rMS-RPBEl gives CuPd2Sn3 (R-3c) a density of electronic states g(E) within roughly 0.4 eV on either side of the Fermi level of 0.436 states/eV per atom.

DFT-r2SCAN gives ZnV2O6 (Amm2) a calculated bandgap of 1.93 eV. When ZnV2O6 (C2/m) is measured, the band gap is 2.09 eV (powder, diffuse reflectance).

DFT-PBEsol gives CGe2 (C222_1) a density of electronic states g(E) within roughly 0.4 eV on either side of the Fermi level of 0.091 states/eV per atom, a shear modulus (VRH average) of 82.59 GPa, a VRH Young's modulus of 198.5 GPa, a Poisson's ratio (Hill) of 0.202, an isotropic aggregate VP of 6.006 km s⁻¹ and a polycrystalline transverse sound velocity of 3.671 km s⁻¹.

DFT-r2SCAN gives Cu2O4Sr (I4_1/a) (+3.6% [110]/[001] shear strain) (remark: doubtful: two programs disagree under PBEsol) a CBM effective mass of 5.84 m_e.

DFT-r2SCAN predicts that AuCs4O2RbSe (P4/mmm) has an a-axis length of 5.924 Å, a unit cell dimension c of 9.410 Å, a density of 4.652 g/cc and an average distance from each atom to its closest neighbor of 2.716 Å.

DFT-r2SCAN predicts that ordered Sr0.75Ca0.25S (P4/mmm) has a lowest zone-center optical phonon frequency (negative if imaginary) of 64.52 cm^-1.

DFT (LDA) predicts that Re3Se2Te4 (P-6m2) has a density of electronic states g(E) within roughly 0.2 eV on either side of the Fermi level of 1.053 states/eV per atom and a largest local magnetic moment (spin contribution) of 0.000 μB.

DFT-PBEsol gives ordered Hf0.5Ti0.5Pd2 (Pmma) a density of 11.53 g/cc, an average distance from each atom to its closest neighbor of 2.708 Å, an a-axis length of 7.002 Å, a lattice parameter b of 8.575 Å and a unit cell dimension c of 6.255 Å.

MS2 predicts that NaCl-type mercury(II) oxide has a volume per atom of 14.4 Å³ per atom. Measurements on HgO (Imm2) find a volume of 16.13 Å³/atom (diffraction).

PET-OMat-S (machine-learned potential) gives Pb3SnTe5Zn (R3m) an enthalpy of formation of -0.33 eV/atom.

DFT-PBEsol gives K2NiF4-type La2NiO4 (remark: not the ground state) a density of electronic states g(E) within roughly 0.2 eV on either side of the Fermi level of 0.270 states/eV per atom, a degree of spin polarisation around EF of -60.50 % and a largest local magnetic moment (spin contribution) of 0.324 μB. As measured, La2NiO4 (P42/ncm) has an ordered moment of 1.7 μB (for Ni, roughly).

optPBE-vdW gives MnZn2WO6 (P1) (spins up-up-down) a largest local magnetic moment (spin contribution) of 4.251 μB and an energy relative to the ferromagnetically initialized state of -23.19 meV per Mn atom.

SOGGA gives GeSeTe (Immm) (at 1.5 GPa) a density of electronic states g(E) within roughly 0.2 eV on either side of the Fermi level of 0.260 states/eV per atom.

DFT-HSE06 gives As4BGa4P (Imm2) ((100) plane strained biaxially by +2%) a longest Ga–X distance (X = first-shell neighbor) of 2.451 Å and a relative change in the (100) interplanar spacing of -0.936 %.

DFT-HSE06 gives NiTeTl (C2/m) a density of electronic states g(E) within roughly 0.2 eV on either side of the Fermi level of 0.229 states/eV per atom.

DFT-r2SCAN predicts that MgCd5ZnTe7 (R3m) (+1% uniaxial strain along [11-20]) has a CBM effective mass of 0.11 m_e.

revTPSS predicts that GaInMgO4 (R3m) ((0001) plane strained biaxially by -0.8%) has a CBM effective mass of 0.23 m_e.

r²SCAN+rVV10 predicts that PbSnO3 (lead metastannate) (C2/m) ((001) plane strained biaxially by +1.5%) has a longest Sn–X distance (X = first-shell neighbor) of 2.184 Å and a relative change in the (001) interplanar spacing of -1.021 %.

MACE-MPA-0+D3(BJ) (machine-learned potential) gives SnIBr2 (C2/m) (-3% biaxial strain in the (001) plane) a volume per atom of 40.8 Å³ per atom.

optB86b-vdW gives CrRh2Sn (Fm-3m) (remark: doubtful: it includes the strain energy of another functional's geometry) an enthalpy of formation of -0.22 eV/atom.

DFT-PBEsol predicts that SmGd2AlN (P4/mmm) has a density of electronic states g(E) within roughly 0.2 eV on either side of the Fermi level of 1.958 states/eV per atom, a degree of spin polarisation around EF of 73.50 % and a largest local magnetic moment (spin contribution) of 6.888 μB.

DFT-HSE06 gives PbHgSe2 (Pmc21) a calculated bandgap of 1.60 eV.

DFT-HSE06 predicts that PbS (lead(II) sulfide) (Amm2) ((001) plane strained biaxially by +0.5%) has a longest Pb–X distance (X = first-shell neighbor) of 3.234 Å and a relative change in the (001) interplanar spacing of -0.320 %.

PET-OMat-S (machine-learned potential) gives BeHg4Se5 (I-4) ((100) plane strained biaxially by -0.8%) a volume per atom of 27.2 Å³ per atom.

DFT-r2SCAN predicts that Al3B5PSb7 (Pmm2) (-2.4% axial strain along [100] at fixed cross-section) has a calculated bandgap of 0.00 eV.

DFT-HSE06 gives LiZnIn2 (R-3m) (remark: doubtful: the k-mesh, or the interpolation on it, may be too coarse) a density of electronic states g(E) within roughly 0.2 eV on either side of the Fermi level of 0.277 states/eV per atom and a mean magnitude of the group velocity on the Fermi surface of 9.894 10⁵ m/s.

DFT-PBEsol gives LiGe2 (R-3m) (+1% uniaxial strain along [0001]) a volume per atom of 19.1 Å³ per atom.

DFT-r2SCAN predicts that ZrSiC2 (P-4m2) (remark: without LO-TO splitting) has a highest Γ-point phonon frequency of 738 cm^-1.

PBEsol+DMFT predicts that Ta2RuCo3Ni2 (Cmmm) has a highest long-lived on-site d-electron moment in the paramagnetic (PM) phase of 0.355 μB, a maximum equal-time d-shell moment of 1.475 μB and a mass enhancement m*/m of 1.588.

DFT-r2SCAN gives Fe8GeSiY2 (Immm) a density of 6.863 g/cc, an average distance from each atom to its closest neighbor of 2.508 Å, an a-axis length of 5.040 Å, a lattice parameter b of 7.888 Å, a unit cell dimension c of 8.829 Å and a mean radius of the first coordination shell around the iron site of 2.609 Å.

PET-MAD-S 1.6 (machine-learned potential) predicts that AlRh2Ta (P4/mmm) has a volume per atom of 14.5 Å³ per atom.

DFT-PBEsol gives CuO6RuSr3 (C2/c) an average nearest-neighbor distance at the 6-coordinate Ru site of 1.982 Å.